First-principles data

crystal & symmetry & system & observed & theory & remark & result \\
\hline
TaIrCoAl & R3m & -3% biaxial strain in the (110) plane & - & LDA & - & magnetic moment 0.00 Bohr magnetons per atom \\
InLiSn & F-43m & - & volume 24.80 Å³/atom (diffraction) & r2SCAN+rVV10 & - & cell volume per atom 22.5 Å3/atom \\
ScIrPdIn & I4̄m2, no. 119 & - & - & HSE & - & DOS near EF (about ±0.2 eV) 0.276 states/eV per atom; mean carrier speed at the Fermi energy 7.582 10⁵ m/s \\
Bi₂WO₆ & Aea2, no. 41 & at 4 GPa & - & HSE06+BSE & - & EB of the lowest-lying direct exciton 0.360 eV; n(589 nm) with excitonic effects 2.526 \\
Pt₃Cd & P6̄m2, no. 187 & - & - & r²SCAN & - & ΔEf -0.09 eV per atom \\
NiCu₂Sn₂ & P6̄m2, no. 187 & on the lattice of PdCu2Sn2 & - & AM05 & - & DOS near EF (about ±0.2 eV) 0.325 states/eV per atom \\
Hf2ZrRh6Ga3 & Immm & - & - & GGA-PBEsol & - & cell volume per atom 15.1 Å3/atom \\
Co2PtNiSi2 & P-4m2 & - & - & GGA-PBEsol & - & DOS near EF (about ±0.4 eV) 0.657 states/eV per atom \\
Al₃CoNi₂ & P4/mmm, no. 123 & - & - & GGA-PBEsol & - & ρ_calc 6.151 g/cc; average nearest-neighbor distance ⟨dNN⟩ 2.464 Å; lattice parameter a 2.822 Å; unit-cell edge length c 8.723 Å; mean Al-site bond distance (CN = 12) 2.586 Å \\
Ti2NiGa & P4/mmm & - & - & GGA-PBEsol & - & product of resistivity and electron mean free path, averaged over directions 10.26 10⁻¹⁶ Ω m²; ρλ figure of merit for basal-plane transport 9.449 10⁻¹⁶ Ω m²; Voigt-Reuss-Hill Poisson ratio ν_VRH 0.316; longitudinal acoustic velocity (polycrystalline average) 5.847 km/s; polycrystalline transverse sound velocity 3.034 km/s; ΘD (elastic) 419.5 K \\
calcite-type CdCO₃ & - & at 3 GPa & CdCO3 (R-3c) at ambient pressure: a = 4.92, c = 16.296 Å (X-ray powder diffraction); CdCO3 (hexagonal, R-3c) at ambient pressure: density 5.026 g/cm³ & r²SCAN & - & lattice parameter a 4.947 Å; unit-cell edge length c 15.94 Å; ρ_calc 5.086 g/cc; average nearest-neighbor distance ⟨dNN⟩ 1.487 Å; minimum first-shell distance around Cd 2.282 Å; longest Cd–neighbour distance in the first coordination sphere 2.282 Å \\
YZn3Co2 & Cmmm & - & - & r2SCAN+rVV10 & - & ΔEf -0.20 eV per atom \\
Pb₂Sn₂SSe₃ & Pmm2, no. 25 & +1.5% uniaxial strain along [010] & - & r²SCAN & - & cell volume per atom 28.4 Å3/atom \\
Hf₃Pt₃Ge₂C & I4̄m2, no. 119 & on the lattice of Ti3Pt3Ge2C & - & GGA-PBEsol & - & calculated band gap 0.34 eV \\
ScNbS₄ & P2/c, no. 13 & - & - & GGA-PBEsol & - & directionally averaged hole effective mass (harmonic mean) 0.252 m₀; VRH shear modulus G 16.77 GPa; VRH-averaged elastic modulus E 46.79 GPa; Voigt-Reuss-Hill Poisson ratio ν_VRH 0.396; longitudinal acoustic velocity (polycrystalline average) 5.058 km/s \\
BeInAlTeSe₃ & P1, no. 1 & at 6 GPa & - & r2SCAN+D3(BJ)-ATM & - & cell volume per atom 23.0 Å3/atom \\
CsNaAuBi & Ama2 & - & - & LDA & - & ΔEf -0.34 eV per atom \\
LiY₄Zn₂Al & R3̄m, no. 166 & - & - & PET-OMAD-S (machine-learned potential) & - & bulk elastic modulus 51 GPa \\
Sr₂Zn₂OSe₂F₂ & I4/mmm, no. 139 & - & - & LDA & - & orientationally averaged electronic relative permittivity εr,∞ 5.383; long-wavelength refractive index n∞ averaged over polarisation directions 2.320; linear birefringence (e-ray index minus o-ray index) -0.278 \\
AlScN₂ & P4̄m2, no. 115 & - & - & GGA-PBEsol & - & ρ_calc 3.372 g/cc; average nearest-neighbor distance ⟨dNN⟩ 1.967 Å; lattice parameter a 3.254 Å; unit-cell edge length c 4.648 Å; mean Sc-site bond distance (CN = 4) 2.071 Å \\
CsLaTeSe & R3m, no. 160 & - & - & PET-MAD-S 1.6 (machine-learned potential) & - & minimum optical phonon frequency ω_min at the Γ point (imaginary modes negative) 51.99 cm⁻¹ \\
TlGaF4 & P4/mmm & - & - & GGA-PBEsol & doubtful: two programs disagree under PBEsol & calculated minimum direct band gap 4.284 eV \\
MnBeZn₂O₄ & I4̄2m, no. 121 & - & - & HSE & - & magnetic moment 0.62 Bohr magnetons per atom \\
Cd₅S₃Te₂ & I4̄m2, no. 119 & - & - & HSE & - & ΔEf -0.68 eV per atom \\